First-principles data

1. Al4AsPO3 (P-6m2): DFT-PBE formation energy from the elements -1.0 eV/atom
2. GeBi2Te4, nanosheet: DFT (LDA) (remark: doubtful) electron affinity (EA) 5.0 eV
3. CdZnF4, sheet, +1.2% uniaxial strain along a shortest lattice vector: LAK calculated electronic band gap 4.7 eV
4. HfZrTiSiO8 (I-4m2), +2% equibiaxial strain in (110), other strain components zero: GW (G0W0 from PBE) calculated electronic band gap 5.6 eV
5. HfVO4 (I41md): PBEsol+U maximum atom-resolved spin moment 1.033 Bohr magnetons
6. CoNi3Si4 (Pm), +3% biaxial strain in the (010) plane: PET-OMAD-S (machine-learned potential) V/N 12 Å3/atom
7. TiSnSe4 (P-3m1), +1% biaxial strain in the (0001) plane: DFT (LDA) electronic density of states near the Fermi level (within about 0.2 eV) 0.230 states/eV per atom, energy difference ΔE with respect to the unstrained lattice 1.933 meV/atom, average in-plane stress (tensile positive) 1.314 GPa
8. chromium sulfide bromide (Pmmn), -0.8% strain applied along the [001] axis: rev-vdW-DF2 calculated electronic band gap 0.2 eV; vs measured: unstrained CrSBr (Pmmn): optical gap 1.37 eV (20 K, exciton resonance from polarised reflectance)
9. silica (Fd-3m), +2.4% strain applied along the [001] axis: DFT-PBE V/N 17 Å3/atom; vs measured: unstrained SiO2 (Fd-3m): volume 15.04 Å³/atom (diffraction)
10. spinel Y2CdS4 (Fd-3m), +3% biaxial strain in the (001) plane, other dimensions held: DFT-r2SCAN calculated min. direct gap 1.567 eV
11. HfPtS2Se2 (P3m1), ε = +2% along [1-100], all other strain components zero: GLLB-SC directional harmonic mean hole mass ⟨1/mh*⟩⁻¹ 1.320 mₑ
12. Ni4TiAl3 (Im-3m), at the lattice parameters of Ni4Al3Sn: DFT-PBEsol K0 144 GPa
13. Sc2InN3 (Immm), -1.2% biaxial strain in the (001) plane: RPBE V/N 12 Å3/atom
14. Fe5Pt2Ni4Ag (Pmm2): MACE-MPA-0 (machine-learned potential) V/N 13 Å3/atom
15. Co3PdMn2 (P3m1), +6.75% shear strain between [0001] and [11-20]: DFT-PBEsol electronic density of states near the Fermi level (within about 0.2 eV) 1.276 states/eV per atom, spin polarisation of the electronic states near the Fermi level -34.24 %, maximum atom-resolved spin moment 1.717 Bohr magnetons, energy difference ΔE with respect to the unstrained lattice 14.33 meV/atom, shear stress τ 5.910 GPa
16. trinickel boride (Pnma): optB88-vdW electronic density of states near the Fermi level (within about 0.4 eV) 0.921 states/eV per atom
17. Cr3Te4 (C2/m): PET-OMat-S (machine-learned potential) V/N 25 Å3/atom
18. hafnium oxide, nanosheet, strained +2.4% along both in-plane axes: DFT-PBEsol electron affinity (EA) 3.0 eV
19. CsAgCl2 (Cmcm): PET-MAD-S 1.6 (machine-learned potential) V/N 30 Å3/atom; vs measured: volume 29.84 Å³/atom (diffraction)
20. CuZrWO6 (P42nm): PBE+U net magnetization 0.1 μB per atom
21. CrSSe, nanosheet, at the lattice parameters of VSSe: DFT-PBEsol net magnetization 0.7 μB per atom
22. ordered W0.5Mo0.5Co3 (P-6m2): RPBE net magnetization 0.2 μB per atom
23. Hf4CN (I-4m2), under biaxial strain of -0.75% in the (001) plane: DFT-PBEsol (remark: doubtful) energy difference ΔE with respect to the unstrained lattice 2.484 meV/atom
24. TaNb2Sb3 (Cm): PET-OMat-S+D3(BJ) (machine-learned potential) Hill shear modulus 63.64 GPa, Hill-averaged Young's modulus 165.9 GPa, VRH Poisson's ratio 0.303, aggregate compressional wave velocity VP 4.809 km/s, polycrystalline transverse sound velocity 2.555 km/s, Debye temperature from elastic constants 309.2 K
25. ordered Si0.5Ge2.5N4 (Pm), under biaxial strain of +0.75% in the (010) plane: HSE06@PBE calculated electronic band gap 3.9 eV
26. GaAl2P3 (Cmc21), Cmc21 ordered phase, 44% dissimilar pairs: MACE-MPA-0 (machine-learned potential) formation energy from the elements -0.6 eV/atom
27. gray tin (tin): optB88-vdW V/N 38 Å3/atom; vs measured: volume 34.19 Å³/atom (diffraction)
28. InAuO (Cmme): DFT-PBE (remark: doubtful) electronic density of states near the Fermi level (within about 0.2 eV) 0.080 states/eV per atom
29. sulvanite-type copper tantalum sulfide: DFT-PBEsol V/N 20 Å3/atom
30. Ti2Si3C3Sn2 (P3m1): PET-OMat-S (machine-learned potential) formation energy from the elements 0.3 eV/atom
31. Li2Mn3TeO8 (P63mc): PBE+U formation energy from the elements -2.0 eV/atom
32. LaLuAl2O6 (I-42m), ε = +3.6% along [001], all other strain components zero: DFT-PBE electron band mass 0.77 mₑ